| crystal | symmetry | case | theory | remark | bulk modulus B [GPa] | experiment |
|---|---|---|---|---|---|---|
| MnCoPI | P3m1 | - | PET-OMat-S (machine-learned potential) | - | 37 | - |
| HGaO2 | Pmn21 | using the HAlO2 cell parameters | PET-OMAD-S (machine-learned potential) | doubtful | 301 | - |
| GaBP2 | P-4m2 | - | MACE-MPA-0 (machine-learned potential) | - | 96 | - |
| alpha-cristobalite SiO2 | P41212 | - | PBE+D3(BJ) | - | 28 | bulk modulus 16.4 GPa (single crystal, Brillouin scattering) |
| IrCo3Si4 | R3 | - | MACE-MPA-0 (machine-learned potential) | - | 252 | - |
| AlSb | F-43m | on the lattice of GaSb | r2SCAN | - | 62 | unstrained AlSb (4-coordinated, F-43m): bulk modulus 57.3 GPa |
| 2H-ZnSe | - | - | MACE-MPA-0 (machine-learned potential) | - | 59 | ZnSe (zincblende, F-43m): bulk modulus 64.7 GPa (low-temperature limit) |
| Sc4Ti3O12 | R-3 | - | PBE | - | 182 | - |
| ordered Sn0.25Si0.75 | Cmcm | using the GeSi3 cell parameters | r2SCAN | - | 129 | - |
| Re2Co4TlGa | R-3m | - | PET-OMat-S (machine-learned potential) | not the ground state | 172 | - |
| Mg4Zn3O7 | R-3m | 43% unlike-species pairs, R-3m ordering | rigid-ion Morse (force field) | - | 177 | - |
| Co3Pt3Al2 | Fmmm | - | MACE-MPA-0 (machine-learned potential) | - | 207 | - |